formula  symmetry  method  E$_f$ [eV/atom]  expt.
Mg$_5$ZrPd$_6$  Immm  r²SCAN  -0.71  -
La2NiPt4As3  P-4m2  r²SCAN  -0.93  -
(NH$_3$OH)$_3$PO$_4$  R3c  r2SCAN+rVV10  -0.86  -
NdGa2  P6/mmm  r²SCAN  -0.81  formation enthalpy -0.7473 eV/atom (high-temperature direct synthesis calorimetry)
Tl$_2$CeUO$_6$  Fm$\bar{3}$m  r²SCAN  -2.65  -
LaPd9In2  P4/mmm  r²SCAN  -0.58  -
HfZr2Ni2Pd2As4  Pm  r²SCAN  -0.88  -
Cs$_2$(PF$_6$)F$_2$  C2/m  r²SCAN  -2.72  -
La$_8$In$_2$Sn  Immm  r²SCAN  -0.41  -
MgTiRhAl  F$\bar{4}$3m  r²SCAN  -0.61  -
La$_2$Pt$_3$Sb  Fmmm  r²SCAN  -1.17  -
Ba3Bi2F12  P1  r²SCAN  -3.42  -
BaTm$_2$ZnO$_5$  Pnma  r²SCAN  -3.24  -
LaNi2Cu  R3m  r²SCAN  -0.19  -
K$_2$U(PO$_4$)$_2$  P$\bar{3}$  r2SCAN+U  -2.85  -
Ti5Sn3Se  P63/mcm  r²SCAN  -0.59  -